Simulation summary

BrCl2Cr (space group C2/m, #12)
functional: r2SCAN+rVV10
remark: the magnetic order is undecided
largest atomic moment: 2.72 μB
magnetisation: 0.37 T
lead of parallel spins over the best other order: 0.0 meV per magnetic atom

liberite (lithium beryllium silicate)
functional: HSE
computed least direct gap: 8.32 eV

Ag2S3SeSnZn (space group Cm, #8)
functional: r2SCAN+rVV10
density: 5.12 g/cm³
energy above competing phases: 39 meV/atom
cohesive energy: 3.37 eV/atom

CuDyOSe (space group P4/nmm, #129)
functional: r²SCAN
formation energy: -2.2 eV/atom

Ag2GaInSe2Te2 (space group C2, #5), sodium at an interstitial site (Na_i)
functional: the study of a defect (r2SCAN+rVV10, against HSE06's band edges)
defect's formation energy in mid-gap, under the growth that favours it: 1.07 eV
interstitial's formation energy in mid-gap, from its element: -1.11 eV

dizirconium silicide (space group I4/mcm, #140), dilute Lu impurity
functional: r²SCAN
heat of solution of Lu: 0.34 eV
heat of solution of Lu at saturation: 0.44 eV
change of volume by one atom of Lu: 3.7 Å³
binding energy of Lu with a vacancy: 0.20 eV

ZnSnSb2 (space group I-42d), (111) surface
functional: r²SCAN
remark: may be polar
surface energy: 0.6 J/m2

Cd3BeTe4 (space group P-43m)
functional: HSE
computed least direct gap: 2.10 eV
computed band gap with spin-orbit coupling: 1.80 eV

hexagonal SrNiO3 (space group P63/mmc), (10-10) surface, no spin
functional: r2SCAN+U
ionization energy: 4.6 eV

PZr3 (space group P42/n, #86)
functional: r²SCAN
volume: 20 Å³/atom

BaCaF7Ga (space group P21/c, #14)
functional: r²SCAN
density: 4.55 g/cm³
energy above competing phases: -2 meV/atom
cohesive energy: 5.06 eV/atom

CdZn4S5 (space group P63mc)
functional: r²SCAN
net magnetic moment: 0.0 μB/atom

Ba2InTaO6 (space group Fm-3m)
functional: HSE06 with spin-orbit coupling where it matters, over all directions
mean electron effective mass: 3.15 m_e

CaNi2Sn (space group P63/mmc, #194)
functional: r²SCAN
formation energy: -0.3 eV/atom

Nb2NiSe4 (space group P-3m1, #164), scheme: MBD-FI, parts: layers
functional: HSE06+TS (on r2SCAN+rVV10's structures)
exfoliation energy in HSE06+TS: 40.1 meV/Å²

Al3C8V12 (space group P63/mcm, #193), neutral carbon vacancy (Vac_C)
functional: r²SCAN
energy of a vacancy of the most electronegative element: 1.74 eV
change of the net moment by a vacancy: 0.00 μB

CsCl-type FeTi
functional: r²SCAN
volume: 13 Å³/atom
expt.: volume = 13.18 Å³/atom (diffraction)

Ho3GaO6 (space group Cmc21)
functional: HSE
formation energy: -3.3 eV/atom

BrSY (space group Pmmn, #59)
functional: r2SCAN+D4
formation energy: -2.3 eV/atom

cadmium carbodiimide (space group R-3m, #166), (01-12) face
functional: r2SCAN+rVV10
ionization energy: 5.0 eV

MnO8Sn2Sr2 (space group C2/m, #12), (1 0 0) face
functional: r2SCAN+U
surface energy: 0.9 J/m2

Li5Ni3Sn2O10 (space group P1)
functional: r2SCAN+U
shear modulus: 74 GPa
Young's modulus: 186 GPa

CdO6Pb2Te (space group C2/c, #15)
functional: HSE
computed least direct gap: 3.82 eV

O32S8Te7W (space group P1, #1)
functional: r²SCAN
density: 4.06 g/cm³
energy above competing phases: 124 meV/atom
cohesive energy: 3.99 eV/atom